Computed values

Calculations on TlSbTe₂ (thallium antimony telluride) (space group P1̄) (start: r²SCAN) with G0W0@r2SCAN yield a smallest direct energy gap from single-shot GW with r²SCAN orbitals and eigenvalues of 0.93 eV and a difference between the direct and fundamental band gaps (G0W0 from r2SCAN) of 0.10 eV.
Calculations on Ca2FeH6 (space group Fm-3m) (start: r²SCAN) with G0W0@r2SCAN yield a smallest direct energy gap from single-shot GW with r²SCAN orbitals and eigenvalues of 3.05 eV and a difference between the direct and fundamental band gaps (G0W0 from r2SCAN) of 0.00 eV.
With G0W0@r2SCAN, we obtain for Pr₂SnS₅ (space group Pbam) (remark: 4f levels left out) a smallest direct energy gap from single-shot GW with r²SCAN orbitals and eigenvalues of 0.82 eV and a difference between the direct and fundamental band gaps (G0W0 from r2SCAN) of 0.13 eV.
Calculations on CsAsF₆ (cesium hexafluoroarsenate) (space group R3̄) (start: r²SCAN) with G0W0@r2SCAN yield a smallest direct energy gap from single-shot GW with r²SCAN orbitals and eigenvalues of 11.40 eV and a difference between the direct and fundamental band gaps (G0W0 from r2SCAN) of 0.10 eV.
Calculations on Ca2ZnN2 (space group I4/mmm) (start: r²SCAN) with G0W0@r2SCAN yield a smallest direct energy gap from single-shot GW with r²SCAN orbitals and eigenvalues of 2.30 eV and a difference between the direct and fundamental band gaps (G0W0 from r2SCAN) of 0.40 eV. Experimentally, it has a smallest direct gap of 1.9 eV (crystalline Ca2ZnN2, powder).
Calculations on ZnS₂O₇ (zinc disulfate) (space group C2) with G0W0@r2SCAN yield a smallest direct energy gap from single-shot GW with r²SCAN orbitals and eigenvalues of 8.94 eV and a difference between the direct and fundamental band gaps (G0W0 from r2SCAN) of 0.31 eV.
With G0W0@r2SCAN, we obtain for RbYS2 (space group R-3m) a smallest direct energy gap from single-shot GW with r²SCAN orbitals and eigenvalues of 4.81 eV and a difference between the direct and fundamental band gaps (G0W0 from r2SCAN) of 0.74 eV.
With G0W0@r2SCAN, we obtain for CsPF₆ (cesium hexafluorophosphate) (space group R3̄) a smallest direct energy gap from single-shot GW with r²SCAN orbitals and eigenvalues of 13.32 eV and a difference between the direct and fundamental band gaps (G0W0 from r2SCAN) of 0.08 eV.
With G0W0@r2SCAN, we obtain for TaO₂F (tantalum dioxyfluoride) (space group P4/mmm) (start: r²SCAN) a smallest direct energy gap from single-shot GW with r²SCAN orbitals and eigenvalues of 4.64 eV and a difference between the direct and fundamental band gaps (G0W0 from r2SCAN) of 1.03 eV. Measurements on TaO2F (Pm-3m) find an optical gap of 4.1 eV (powder, diffuse reflectance).
With G0W0@r2SCAN, we obtain for cubic TiSnO3 (space group Pm-3m) a smallest direct energy gap from single-shot GW with r²SCAN orbitals and eigenvalues of 2.33 eV and a difference between the direct and fundamental band gaps (G0W0 from r2SCAN) of 0.05 eV.
Calculations on KCaCl₃ (potassium calcium chloride) (space group R3̄) with G0W0@r2SCAN yield a smallest direct energy gap from single-shot GW with r²SCAN orbitals and eigenvalues of 8.83 eV and a difference between the direct and fundamental band gaps (G0W0 from r2SCAN) of 0.00 eV.
Calculations on Ba₃TiO₅ (space group I4/mcm) with G0W0@r2SCAN yield a smallest direct energy gap from single-shot GW with r²SCAN orbitals and eigenvalues of 4.79 eV and a difference between the direct and fundamental band gaps (G0W0 from r2SCAN) of 0.00 eV.
Calculations on NaInS₂ (space group R3̄m) (start: r²SCAN) with G0W0@r2SCAN yield a smallest direct energy gap from single-shot GW with r²SCAN orbitals and eigenvalues of 3.52 eV and a difference between the direct and fundamental band gaps (G0W0 from r2SCAN) of 0.24 eV.
Calculations on Rb₂O (rubidium monoxide) (space group Pnma) (start: r²SCAN) with G0W0@r2SCAN yield a smallest direct energy gap from single-shot GW with r²SCAN orbitals and eigenvalues of 3.79 eV and a difference between the direct and fundamental band gaps (G0W0 from r2SCAN) of 0.00 eV.
Calculations on antifluorite lithium selenide (start: r²SCAN) with G0W0@r2SCAN yield a smallest direct energy gap from single-shot GW with r²SCAN orbitals and eigenvalues of 5.46 eV and a difference between the direct and fundamental band gaps (G0W0 from r2SCAN) of 0.51 eV.
With G0W0@r2SCAN, we obtain for TlLuSe₂ (space group R3̄m) (start: r²SCAN) a smallest direct energy gap from single-shot GW with r²SCAN orbitals and eigenvalues of 2.99 eV and a difference between the direct and fundamental band gaps (G0W0 from r2SCAN) of 1.10 eV.
With G0W0@r2SCAN, we obtain for CaZn₂As₂ (space group P3̄m1) a smallest direct energy gap from single-shot GW with r²SCAN orbitals and eigenvalues of 1.45 eV and a difference between the direct and fundamental band gaps (G0W0 from r2SCAN) of 0.00 eV.
Calculations on YRhTe (space group F4̄3m) (start: r²SCAN) with G0W0@r2SCAN yield a smallest direct energy gap from single-shot GW with r²SCAN orbitals and eigenvalues of 0.75 eV and a difference between the direct and fundamental band gaps (G0W0 from r2SCAN) of 0.00 eV.
With G0W0@r2SCAN, we obtain for half-Heusler TaRhSn (start: r²SCAN) a smallest direct energy gap from single-shot GW with r²SCAN orbitals and eigenvalues of 1.88 eV and a difference between the direct and fundamental band gaps (G0W0 from r2SCAN) of 0.47 eV.
Calculations on LiScZr₂Se₆ (space group P3̄1m) (start: r²SCAN) with G0W0@r2SCAN yield a smallest direct energy gap from single-shot GW with r²SCAN orbitals and eigenvalues of 2.36 eV and a difference between the direct and fundamental band gaps (G0W0 from r2SCAN) of 0.81 eV.
With G0W0@r2SCAN, we obtain for ScTaPt₂Sn₂ (space group I4̄2d) (start: r²SCAN) a smallest direct energy gap from single-shot GW with r²SCAN orbitals and eigenvalues of 1.47 eV and a difference between the direct and fundamental band gaps (G0W0 from r2SCAN) of 0.00 eV.
With G0W0@r2SCAN, we obtain for K2TiO3 (space group Cmcm) a smallest direct energy gap from single-shot GW with r²SCAN orbitals and eigenvalues of 6.17 eV and a difference between the direct and fundamental band gaps (G0W0 from r2SCAN) of 0.00 eV.
Calculations on MgS2O7 (space group P-1) with G0W0@r2SCAN yield a smallest direct energy gap from single-shot GW with r²SCAN orbitals and eigenvalues of 10.03 eV and a difference between the direct and fundamental band gaps (G0W0 from r2SCAN) of 0.00 eV.
Calculations on 2H β-gallium selenide with G0W0@r2SCAN yield a smallest direct energy gap from single-shot GW with r²SCAN orbitals and eigenvalues of 2.21 eV and a difference between the direct and fundamental band gaps (G0W0 from r2SCAN) of 0.00 eV. As measured, GaSe (P63/mmc) has a smallest direct gap of 1.97 eV (powder, diffuse reflectance).